DFT results

| compound | space group | case | method | remark | result | lab value |
|---|---|---|---|---|---|---|
| AgCuMgZr | F-43m | - | DFT-r2SCAN | - | density of states within about 0.2 eV of the Fermi level 0.454 states/eV per atom; mean Fermi velocity 5.044 10⁵ m/s; Drude plasma energy (mean over directions) 4.252 eV; resistivity times mean free path, ρλ (mean over directions) 15.36 10⁻¹⁶ Ω m² | - |
| N3Sc2Ti | P-3m1 | - | DFT-r2SCAN | - | density of states within about 0.2 eV of the Fermi level 0.224 states/eV per atom; Drude plasma energy (mean over directions) 4.399 eV; Drude plasma energy (in the basal plane) 4.958 eV; resistivity times mean free path, ρλ (mean over directions) 15.69 10⁻¹⁶ Ω m²; resistivity times mean free path, ρλ (in the basal plane) 12.47 10⁻¹⁶ Ω m²; resistivity times mean free path, ρλ (along c) 32.47 10⁻¹⁶ Ω m² | - |
| Co4N | Pm-3m | (001) plane strained biaxially by +1.6% | rVV10 | - | density of states within about 0.2 eV of the Fermi level 1.381 states/eV per atom; spin polarisation near the Fermi level -80.75 %; largest spin moment on one atom 1.938 μB; energy relative to the unstrained cell 6.148 meV/atom; mean in-plane stress, positive in tension 5.944 GPa | Co4N (Pm-3m): ordered moment 1.43 μB (film, for Co, 300 K, XMCD) |
| MoW3 | Cmmm | lattice parameters set to W3Cr values | DFT (LDA) | - | density of states within about 0.2 eV of the Fermi level 0.515 states/eV per atom; mean Fermi velocity 7.718 10⁵ m/s | - |
| Ni3Ge | P63/mmc | on the lattice of Ni3Sn | BEEF-vdW | - | density of states within about 0.2 eV of the Fermi level 0.888 states/eV per atom | - |
| AlCuNiTi | F-43m | (001) plane strained biaxially by -1% | r2SCAN+rVV10 | - | density of states within about 0.2 eV of the Fermi level 0.475 states/eV per atom; mean Fermi velocity 3.274 10⁵ m/s; energy relative to the unstrained cell 1.400 meV/atom; mean in-plane stress, positive in tension -1.709 GPa | - |
| C3GeSi4 | P-43m | pressurized to 16 GPa | MS2 | - | density of states within about 0.2 eV of the Fermi level 0.147 states/eV per atom | - |
| Ru2Si4TiV | P4/mmm | lattice parameters set to TiVNi2Si4 values | DFT-r2SCAN | - | density of states within about 0.2 eV of the Fermi level 0.589 states/eV per atom; spin polarisation near the Fermi level 10.43 %; largest spin moment on one atom 1.036 μB | - |
| CaCu2Sn2 | C2/m | -1% uniaxial strain along [001] | DFT-PBEsol | - | density of states within about 0.2 eV of the Fermi level 0.372 states/eV per atom; energy relative to the unstrained cell 0.710 meV/atom; uniaxial stress, positive in tension -0.992 GPa | - |
| CuNiRhSc | F-43m | - | mBEEF | doubtful: the average over energy may be far from the value at the Fermi level itself, and can even change the other way | density of states within about 0.2 eV of the Fermi level 0.583 states/eV per atom | - |
| Al2CuTi | Fm-3m | - | DFT-HSE06 | - | density of states within about 0.2 eV of the Fermi level 0.582 states/eV per atom; mean Fermi velocity 3.821 10⁵ m/s | - |
| Se3Ti2 | R-3c | - | LDA (VWN) | - | density of states within about 0.2 eV of the Fermi level 0.806 states/eV per atom | - |
| V5Zr | Cmmm | - | DFT-HSE06 | doubtful: it relaxed to a cell whose proportions differ from the given one's by over 8% | density of states within about 0.2 eV of the Fermi level 1.220 states/eV per atom | - |
| PbSiSn | P-3m1 | lattice parameters set to SnGeSi values | r2SCAN+SOC | - | density of states within about 0.2 eV of the Fermi level 0.301 states/eV per atom | - |
| MnV2S6 | C2/m | - | rVV10+SOC | doubtful | density of states within about 0.2 eV of the Fermi level 0.398 states/eV per atom; largest spin moment on one atom 1.780 μB; largest orbital moment on one atom, in size 0.013 μB | - |
| S2SeTeTi2 | P3m1 | - | rVV10 | - | density of states within about 0.2 eV of the Fermi level 0.454 states/eV per atom; shear modulus (Hill average) 22.81 GPa; Young's modulus (Hill average) 57.16 GPa; elastic constant C11 106.6 GPa; elastic constant C12 27.74 GPa; elastic constant C13 14.90 GPa | - |